Computed values

Crystal; Symmetry; System; Theory; Remark; Theoretical VBM–CBM gap [eV]; measured
Ti₅Si; R32, No. 155; -; TM; -; 0.00; -
Lu3InS; Pm-3m; -; MS-PBEl; -; 0.00; -
SrZnInGa₂; C2, No. 5; -; r2SCAN; -; 0.00; -
alpha-O; C2/m, No. 12; under 3 GPa; rev-vdW-DF2; -; 0.53; -
Zr₄TiGa; P4/mmm, No. 123; -; optB88-vdW; -; 0.00; -
ZnCrF₆; R3̄, No. 148; under uniaxial strain of -1.2% in the [0001] direction; HISS; -; 4.50; -
InB3N4; Cm; +1% biaxial strain in the (001) plane, other dimensions held; HSE06; -; 1.93; -
Ca₂Mn₄N₂AsP; Amm2, No. 38; -; HSE06; not the ground state; 0.00; -
ZnGeO₃; Amm2, No. 38; -; PBEsol; -; 1.35; -
Co2CuAl2; Cm; -; HISS; -; 0.00; -
Pb₂GeSn; P3m1, No. 156; -2.4% biaxial strain in (0001), no Poisson relaxation; HSE06; -; 0.00; -
AgAlS₂; P4₂/m, No. 84; in the unit cell of AgAlSe₂; HSE06; -; 4.12; unstrained AgAlS2 (I-42d): band gap = 3.13 eV (single crystal, room-temperature gap)
P₂S₃; Pnma, No. 62; -; rev-vdW-DF2; -; 0.71; -
ilmenite-type ZnSiO3; R-3; -; GW (G0W0@HSE06); -; 7.03; -
TiSi2C3; P63mc; +3% uniaxial strain along [0001]; HSE06; -; 1.59; -
Ti₂MoC₂Si; P6̄m2, No. 187; -; HSE06; -; 0.00; -
HgZn₃S₄; Cm, No. 8; -; AM05; -; 1.22; -
In3Al2N4As; R3m; -2% biaxial strain in the (10-10) plane; HSE06; -; 0.00; -
In₄SeS₅; Cm, No. 8; -; RS-DDH; -; 1.76; -
MgS; P42/mnm; -2% biaxial strain in the (110) plane; DSH; -; 5.56; -
NbRh3; Pm-3m; +3% biaxial strain in the (110) plane; r2SCAN; -; 0.00; -
SrMgAgZn; R3m, No. 160; -; HSE06; -; 0.00; -
Mg₃Sc₄Cu; P4/mmm, No. 123; -; HSE06; -; 0.00; -
O1-NiO₂; -; -; r²SCAN+rVV10; -; 1.18; -